First-principles data

formula & symmetry & lab value & method & formation energy from the elements [eV/atom] \\
\hline
L12 Pd$_{3}$Ti & - & Pd3Ti (P63/mmc): formation enthalpy = -260 kJ/mol (powder, direct synthesis calorimetry) & r²SCAN & -0.66 \\
tetragonal ZrTi$_{2}$C$_{3}$ & I4/mmm, no. 139 & - & PET-MAD-S 1.6 (machine-learned potential) & -0.97 \\